First-principles data

gallium(II) selenide [Fm-3m, No. 225]
functional: DFT-r2SCAN
density: 6.032 g/cm³
mean distance to the nearest neighbour: 2.735 Å
lattice constant a: 5.471 Å
shortest distance from Ga to another atom: 2.735 Å
observed: GaSe (hexagonal, layered): density = 5.03 g/cm³

chalcopyrite lithium aluminum telluride
functional: DFT-PBEsol
density: 4.064 g/cm³
mean distance to the nearest neighbour: 2.653 Å
lattice constant a: 6.341 Å
lattice constant c: 11.75 Å
mean distance from the Al site to its 4 nearest neighbours: 2.624 Å
observed: a = 6.351, c = 11.691 Å